Calculated properties

Formula & Symmetry & Case & Functional & Remark & Result & measured \\
\hline
tetragonal CdZnC4N4S4 & I-4 & neutral nitrogen vacancy (V_N), 28-site supercell & HSE06@PBE & doubtful & theoretical maximum gap around the Fermi energy 1.906 eV & - \\
cubic K4Br3Cl & Im-3m & - & DFT (PBEsol) & - & theoretical maximum gap around the Fermi energy 4.149 eV; theoretical HOMO-LUMO energy gap ΔE_HL 4.149 eV & - \\
trigonal Cs3ScV2O8 & P-3m1 & neutral oxygen vacancy (Vac_O) (2-fold site), 28-site supercell & r2SCAN0 & - & theoretical maximum gap around the Fermi energy 2.668 eV; theoretical HOMO-LUMO energy gap ΔE_HL 2.478 eV & - \\
trigonal W4S3Se5 & P3m1 & substitutional arsenic on the sulfur site (As_S) (site 3 of 3), 11.1% As-doped & GFN1-xTB (tight binding) & - & theoretical maximum gap around the Fermi energy 0.560 eV; theoretical HOMO-LUMO energy gap ΔE_HL 0.000 eV & - \\
rhombohedral Ag2ClBr & R-3m & - & DFT (PBEsol) & - & theoretical maximum gap around the Fermi energy 0.551 eV; theoretical HOMO-LUMO energy gap ΔE_HL 0.551 eV & - \\
zinc-blende SiGe & F-43m & Bi substituting for Ge, 1 in 16 & HSE06 hybrid DFT & - & theoretical maximum gap around the Fermi energy 0.765 eV; theoretical HOMO-LUMO energy gap ΔE_HL 0.000 eV & Si0.5Ge0.5 (alloy, amorphous): optical gap = 1.45 eV (film, hydrogenated a-Si,Ge:H, about 50 at.% Ge, glow discharge, Tauc plot) \\
trigonal CdMgO2 & P3m1 & substitutional gallium on the magnesium site (Ga_Mg), 1 out of 9 & DFT (PBEsol) & - & theoretical maximum gap around the Fermi energy 0.438 eV; theoretical HOMO-LUMO energy gap ΔE_HL 0.000 eV & - \\
monoclinic SbAsF6 & Pm & - & DFT-LDA & - & theoretical maximum gap around the Fermi energy 4.567 eV; theoretical HOMO-LUMO energy gap ΔE_HL 4.567 eV & - \\
trigonal SnSSe & P3m1 & - & PBE+D3 & - & theoretical maximum gap around the Fermi energy 0.304 eV; theoretical HOMO-LUMO energy gap ΔE_HL 0.304 eV & SnSSe (alloy, P-3m1): band gap = 1.59 eV (nanostructure, diffuse reflectance) \\
Cd2AsP3 & C2 & - & r2SCAN meta-GGA & - & theoretical maximum gap around the Fermi energy 0.966 eV; theoretical HOMO-LUMO energy gap ΔE_HL 0.966 eV & - \\
trigonal Ag2LiCl2Br & P3m1 & - & B3LYP & - & theoretical maximum gap around the Fermi energy 3.538 eV; theoretical HOMO-LUMO energy gap ΔE_HL 3.538 eV & - \\
rhombohedral GeSi3 & R3m & +1.5% biaxial strain in the (0001) plane ({111} of the parent cubic lattice) & DFT (PBEsol) & doubtful: the k-points may have missed a band edge, or a crossing of bands & theoretical maximum gap around the Fermi energy 0.484 eV; theoretical HOMO-LUMO energy gap ΔE_HL 0.484 eV & - \\
normal spinel magnesium orthotitanate & - & - & HSEsol & - & theoretical maximum gap around the Fermi energy 6.162 eV; theoretical HOMO-LUMO energy gap ΔE_HL 6.162 eV & - \\
monoclinic Al3BP4 & Cm & neutral boron vacancy (V_B), 32-site supercell & PBE+D3(BJ) & doubtful: the moment doesn't fit the electron count, so bands are partly filled on this k-mesh & theoretical maximum gap around the Fermi energy 0.928 eV; theoretical HOMO-LUMO energy gap ΔE_HL 0.000 eV & - \\
spinel zinc gallate & - & - & SCAN & - & theoretical maximum gap around the Fermi energy 3.079 eV; theoretical HOMO-LUMO energy gap ΔE_HL 3.079 eV & - \\
monoclinic Ge2Si5 & Cm & substitutional arsenic on the germanium site (As_Ge) (site 3 of 4), 12.5% As-doped & DFT (PBE) & - & theoretical maximum gap around the Fermi energy 0.377 eV; theoretical HOMO-LUMO energy gap ΔE_HL 0.000 eV & - \\
GaAlO3 & Cm & neutral Al-on-Ga antisite (4-fold site), 30-atom cell & HSE06@PBE & - & theoretical maximum gap around the Fermi energy 4.900 eV; theoretical HOMO-LUMO energy gap ΔE_HL 4.900 eV & GaAlO3 (alloy, R-3c): band gap = 6.45 eV (film, XPS energy-loss onset) \\
Ge3Si3N8 & R3 & - & PBE0 & - & theoretical maximum gap around the Fermi energy 5.434 eV; theoretical HOMO-LUMO energy gap ΔE_HL 5.434 eV & - \\
trigonal W2Mo2SSe7 & P3m1 & - & HSE06@PBE & - & theoretical maximum gap around the Fermi energy 1.123 eV; theoretical HOMO-LUMO energy gap ΔE_HL 1.123 eV & - \\
Mo2S3Se & P3m1 & Cl substituting for S (site 3 of 3), 1 in 12 & GFN1-xTB (tight binding) & doubtful: it relaxed to a cell whose proportions differ from the given one's by over 8% & theoretical maximum gap around the Fermi energy 0.431 eV; theoretical HOMO-LUMO energy gap ΔE_HL 0.000 eV & Mo2S3Se (alloy, P63/mmc): optical gap = 1.79 eV (1 layer, photoluminescence) \\
orthorhombic lithium metasilicate (Li2SiO3) & Cmc21 & neutral lithium on the silicon site (Li_Si), 48-site supercell & r2SCAN meta-GGA & - & theoretical maximum gap around the Fermi energy 4.436 eV; theoretical HOMO-LUMO energy gap ΔE_HL 0.903 eV & - \\
cubic AlIn3P4 & P-43m & - & r2SCANh & - & theoretical maximum gap around the Fermi energy 2.187 eV; theoretical HOMO-LUMO energy gap ΔE_HL 2.187 eV & AlIn3P4 (alloy, P63mc): band gap = 2.05 eV (nanostructure, 300 K, cathodoluminescence) \\
tetragonal CaLaAlO4 & I4mm & substitutional zinc on the aluminum site (Zn_Al), 1 out of 5 & HSE06 hybrid DFT & - & theoretical maximum gap around the Fermi energy 3.759 eV; theoretical HOMO-LUMO energy gap ΔE_HL 0.487 eV; cell spin magnetic moment 1 μB; maximum site-projected spin moment 0.166 μB & - \\
monoclinic In2GaAlN4 & Pm & neutral indium on the gallium site (In_Ga), 32-site supercell & HSE06+D3(BJ) & - & theoretical maximum gap around the Fermi energy 1.842 eV; theoretical HOMO-LUMO energy gap ΔE_HL 1.842 eV & - \\